DFT (PBE) predicts that dhcp aluminum(0001) surface (slab thickness = 16.6 Å) has an electron work function of 4.11 eV. Experimentally, Al (α-Al, fcc, Fm-3m) has a work function of 4.28 eV.

DFT (PBE) gives the (100) surface of MnFeGe4 in I422 (5.9 Å film) an electron work function of 4.25 eV.

revPBE+D3(BJ) gives a neutral O interstitial in MgCd3Zn2O6 in P3m1 (36-atom cell, from the pure elements) (remark: doubtful: it includes the strain energy of another functional's geometry) an E_form of 0.93 eV.

DFT-LDA gives the (110) face of palladium nickel germanide (PdNiGe2) in #25 (slab thickness = 7.3 Å) an electron work function of 4.95 eV.

HSE06 hybrid DFT predicts that a (110) slab of AlAs (aluminum arsenide) (slab thickness of about 14 Å) has an E_vac − E_CBM of 4.25 eV.

DFT (PBE) gives the (11-20) surface of Sb2InP3 in P-6m2 (7.0 Å film) an average nearest-neighbor distance of 2.517 Å, a separation of the film's two opposite outermost atomic planes of 4.686 Å and a minimum atomic pair distance r_min of 2.279 Å.

r2SCAN meta-GGA gives the (110) face of cadmium mercury telluride (CdHgTe2) in #26 (slab thickness = 11.9 Å) a calculated band gap Eg of 1.09 eV.

DFT (PBE) gives a F-for-O substitution (F_O) in a sheet of SnO (tin monoxide) (doped with 12.5% fluorine) a density of electronic states g(E) within roughly 0.4 eV on either side of the Fermi level of 0.262 states/eV per atom.

DFT (PBE) gives the (110) face of ScHfCu2 intermetallic in #123 (slab thickness = 11.3 Å) an electron work function of 3.71 eV.

SevenNet-l3i5 (machine-learned potential) predicts that indium aluminum arsenide (In2AlAs3) in #119 has a volume per atom of 27.6 Å³ per atom.

PBE0@PBE gives alpha-gallium oxide(0001) surface (slab thickness = 9.1 Å) a calculated band gap Eg of 5.01 eV. In the lab, bulk Ga2O3 (α, corundum, R-3c) shows a band gap of 5.1 eV.

DFT (PBE) gives CaCu5 intermetallic in #191 a lattice parameter a of 5.123 Å and a unit cell dimension c of 4.047 Å. Measurements on it find a = 5.082, c = 4.078 Å.

DFT (PBE) gives CdI2-type FeBr2 in P-3m1 a net magnetization of 1.33 μB per atom. Experimentally, FeBr2 (P-3m1) has a saturation moment per atom of 1.416 μB (in a saturating field, 4.2 K, magnetization above the metamagnetic transition at 3.15 T).

DFT (PBEsol) predicts that a nanosheet of SbInSeTe2 (remark: doubtful) has a valence band maximum below the vacuum level of 4.85 eV.

DFT-LDA gives a Hf-for-Sc substitution (Hf_Sc) (site 3 of 3) in scandium aluminum nitride (Sc7AlN8) in #65 (1 of 14 replaced) a lattice parameter a of 6.208 Å, a cell length b of 17.56 Å, a unit cell dimension c of 3.112 Å, an average distance from the impurity site to the 6 nearest atoms of 2.197 Å and a relative change in mean atomic volume of -0.007 %.

DFT-LDA gives Cs2AgAuI3Cl3 in #42 a directional harmonic mean hole mass ⟨1/mh*⟩⁻¹ of 1.114 m₀.

r2SCAN meta-GGA predicts that a neutral Al vacancy (V_Al) (site 2 of 2) in scandium gallium aluminum nitride (ScGaAl2N4) in #6 (32-atom cell, chemical potentials of the pure elements) has an E_form of 9.07 eV.

DFT (PBEsol) gives AgCl (silver chloride) in #186 a volume per atom of 25.4 Å³ per atom. Experiment gives AgCl (Fm-3m) a volume of 21.33 Å³/atom (diffraction).

SevenNet-0+D3(BJ) (machine-learned potential) predicts that tin lead aluminum oxide (SnPbAl4O8) in #6 has a GH of 33.51 GPa, a polycrystalline Young's modulus (Hill) of 85.17 GPa, a Γ-point frequency of the computational cell's topmost phonon branch of 867.8 cm-1, an energy of mixing ΔE_mix (reference states: PbAl2O4 and SnAl2O4, both in space group Ama2) of -2.693 meV atom⁻¹, a VRH Poisson's ratio of 0.271 and an aggregate compressional wave velocity VP of 4.771 km s⁻¹.

HSE06@PBE predicts that the (110) surface of zinc-blende CdS in F-43m (10.5 Å film) has an E_vac − E_CBM of 4.26 eV. Experimentally, CdS (P63mc) has an electron affinity of 4.5 eV (n-type).

DFT (PBEsol) gives yttrium scandium oxide (YSc3O6) in #146 an average electronic part of the relative permittivity of 4.585, a polarization-averaged long-wavelength refractive index of 2.141 and a ne − no of -0.119.

DFT-LDA gives a neutral H interstitial (H_i) in TiNbAl6 intermetallic in #12 (supercell of 24 atoms) a largest displacement magnitude among host-lattice atoms of 0.083 Å.

DFT (PBEsol) predicts that hexagonal silver oxide(10-11) surface in #164 (slab thickness = 12.1 Å) has an electron work function of 5.36 eV.

DFT-LDA predicts that indium gallium aluminum phosphide (In2Ga3AlP6) in #5 (remark: doubtful) has an electron effective mass m* of 0.14 m₀.

rev-vdW-DF2 predicts that a sheet of NbSe2 in P63/mmc (2 layers) has a density of electronic states g(E) within roughly 0.2 eV on either side of the Fermi level of 0.752 states/eV per atom.

DFT (PBE) gives SrCaZrTiO6 in #82 a volume per atom of 12.8 Å³ per atom.

optB88-vdW gives a neutral Si vacancy (V_Si) (site 2 of 5) in SnSi5Ge6 in #8 (36-atom cell, chemical potentials of the pure elements) (remark: doubtful: it includes the strain energy of another functional's geometry) an E_form of 2.44 eV.

EAM (force field) gives PtNi2Cu2Al5 intermetallic in #156 a volume per atom of 15.3 Å³ per atom.

PET-OMAD-S (machine-learned potential) gives K3Sb (potassium antimonide) in #194 an E_form of -0.41 eV per atom. When it is measured, the formation enthalpy is -180 kJ/mol (298 K, thermochemical tables).

DFT (PBEsol) gives NbCo2 intermetallic in #227 a lattice parameter a of 6.636 Å. Measurements on NbCo2 (Fd-3m) find a = 6.778 Å (293 K, X-ray powder diffraction with Si internal standard).

HSE06 hybrid DFT gives a neutral Sb vacancy (V_Sb) (next to 1 Ga and 3 In) in indium gallium antimonide (InGa2Sb3) in #156 (supercell of 24 atoms) (remark: doubtful) a total spin moment ms of the cell of 0.493 μ_B and a largest atomic spin magnetic moment of 0.043 μ_B.

PBE+D3(BJ) predicts that a sheet of Bi2InSbTe6 in Pm (1 layer) (remark: doubtful) has a valence band maximum below the vacuum level of 5.18 eV.